DFT results

| Crystal | Symmetry | System | Method | Remark | Result | experiment |
|---|---|---|---|---|---|---|
| Ti2IrCo | R-3m | - | hybrid DFT (HSE06) | - | formation enthalpy -0.89 eV atom⁻¹ | - |
| Ag1 P1 Pd5 | P4/mmm | - | PET-OMat-S (machine-learned potential) | - | atomic volume 15.6 Å^3/atom | - |
| AlB2-type tantalum diboride | P6/mmm | - | HSE12s | - | calculated band gap 0.00 eV | band gap 0 eV (metallic, no gap) |
| orthorhombic calcium zirconate | Pnma | -0.8% axial strain in the [010] direction | CAM-B3LYP | - | calculated direct gap E$_g$,dir 8.853 eV; median optical transition energy 13.70 eV | - |
| CO (carbon monoxide) | Pnma | - | HSE06+D3 | - | longest O–X distance (X = first-shell neighbor) 1.131 Å | - |
| SrFe2ZrO6 | P4/mmm | - | rigid-ion Morse (force field) | - | atomic volume 11.2 Å^3/atom | - |
| Bi1 Ca2 Cd1 P1 | Cmc2$_1$ | - | hybrid DFT (HSE06) | - | ρ$_{calc}$ 5.279 g/cm3; mean nearest-neighbour distance 2.870 Å; lattice parameter a 4.429 Å; unit-cell parameter b 17.55 Å; cell length c 7.003 Å; avg. NN distance at the P site (8 neighbors) 2.983 Å | - |
| Be1 P1 Pb1 Sb1 | Cc | - | DFT (r2SCAN) | - | atomic volume 24.8 Å^3/atom | - |
| MnS$_2$ (manganese disulfide) | P6$_3$mc | -1.2% isotropic strain within the (0001) plane | optPBE-vdW | - | mean density of states in a window of roughly ±0.2 eV centred on E$_F$ 0.360 states/eV per atom; spin polarization near the Fermi level -20.05 %; largest atomic spin magnetic moment 2.826 μ_B; average of the two in-plane principal stresses (tension taken as positive) -1.148 GPa | unstrained MnS2 (Pa-3): ordered moment 5 μB (for Mn, 4.2 K) |
| ThCr2Si2-type SmCo₂P₂ | - | uniaxial [001] strain of -0.8% | PBEsol+DMFT | - | largest persistent d-electron local moment in the paramagnet 0.371 μ_B; highest instantaneous on-site magnetic moment of the d electrons 1.390 μ_B; ratio of the quasiparticle effective mass to the band mass 1.698 | - |
| As2 Li3 Sc1 | P$\bar{3}$m1 | - | SevenNet-l3i5 (machine-learned potential) | without LO-TO splitting | ω$_{max}$(Γ) 410 cm⁻¹ | - |
| BeTe (beryllium telluride) | F$\bar{4}$3m | +2.4% axial strain in the [110] direction | PET-MAD-S 1.6 (machine-learned potential) | - | atomic volume 23.0 Å^3/atom | - |
| Au1 Br6 Ta1 | R$\bar{3}$ | - | hybrid DFT (HSE06) | - | effective mass of electrons 0.69 m0 | - |
| Cu4 Ti3 | I4/mmm | - | DFT (PBEsol) | - | mean density of states in a window of roughly ±0.2 eV centred on E$_F$ 0.546 states/eV per atom; spin polarization near the Fermi level 2.76 %; largest atomic spin magnetic moment 0.256 μ_B | ordered moment 0.17 μB (single crystal, for Ti, 5 K, single-crystal neutron diffraction) |
| La9Co2Sn3 | P-3m1 | - | SG4 | - | atomic volume 28.8 Å^3/atom | - |
| RbLaO2 | R-3m | - | rMGGAC | - | effective mass of electrons 0.68 m0 | - |
| CsCl-type RhIn | Pm-3m | +1.5% biaxial strain in the (001) plane | DFT (PBEsol) | - | atomic volume 16.3 Å^3/atom | unstrained RhIn (Pm-3m): volume 16.32 Å³/atom (diffraction) |
| delafossite PdCoO$_2$ | - | - | PBEsol+DMFT | - | largest persistent d-electron local moment in the paramagnet 0.060 μ_B; highest instantaneous on-site magnetic moment of the d electrons 1.030 μ_B; ratio of the quasiparticle effective mass to the band mass 1.224 | - |
| Mg2Ga | P-62c | at 8 GPa | DFT-LDA | - | mean density of states in a window of roughly ±0.4 eV centred on E$_F$ 0.321 states/eV per atom | - |
| C$_{10}$H$_{20}$N$_6$NiO$_8$S$_2$ | P$\bar{1}$ | - | rVV10 | - | lowest optical phonon frequency at Γ (imaginary shown as negative) 69.91 cm⁻¹ | - |
| C2 Hf2 Ta1 | R$\bar{3}$m | - | DFT (PBEsol) | - | calculated band gap 0.00 eV | - |
| BiSb3SeTe5 | - | sheet | rSCAN | doubtful | ionization potential (IP) 5.25 eV | - |
| C$_6$H$_2$Br$_4$ | P2$_1$/c | - | HSE06+D3(BJ) | - | calculated direct gap E$_g$,dir 4.468 eV | - |
| As3 S1 Sb1 Te5 | R3m | - | vdW-DF | doubtful: it includes the strain energy of another functional's geometry | formation enthalpy 0.08 eV atom⁻¹ | - |
| Ge4 Ni4 Zr3 | Immm | -2.4% isotropic strain within the (001) plane | DFT (r2SCAN) | - | atomic volume 14.5 Å^3/atom | - |
| Cd1 F1 O2 Sb1 | P2$_1$/m | - | r2SCAN+D3(BJ) | - | formation enthalpy -1.77 eV atom⁻¹ | - |
| C7H7ClO4 | P-1 | at 2 GPa | HSE06+D3(BJ) | doubtful: the cell isn't fully relaxed | atomic volume 9.1 Å^3/atom | C7H7ClO4 (P-1) at ambient pressure: volume 10.36 Å³/atom (120 K, diffraction) |
| Al4 Co1 Pt2 | C2/m | - | DFT (PBEsol) | - | formation enthalpy -0.58 eV atom⁻¹ | - |
| Fe1 Ni3 Pd1 Re3 | P4mm | - | SCAN+rVV10 | - | mean density of states in a window of roughly ±0.2 eV centred on E$_F$ 0.882 states/eV per atom; spin polarization near the Fermi level -15.27 %; largest atomic spin magnetic moment 3.107 μ_B | - |
| CsAu | Pm-3m | - | rev-vdW-DF2 | - | hole eff. mass (directional harmonic avg.) 0.182 m0 | - |
| TiIrO4 | P-421m | - | DFT (PBEsol) | - | atomic volume 10.5 Å^3/atom | - |
| CaSn4Se5 | R-3m | +1.2% shear strain between [0001] and [11-20] | BEEF-vdW | - | strain energy E$_s$ 0.491 meV atom⁻¹; shear stress τ 0.449 GPa | - |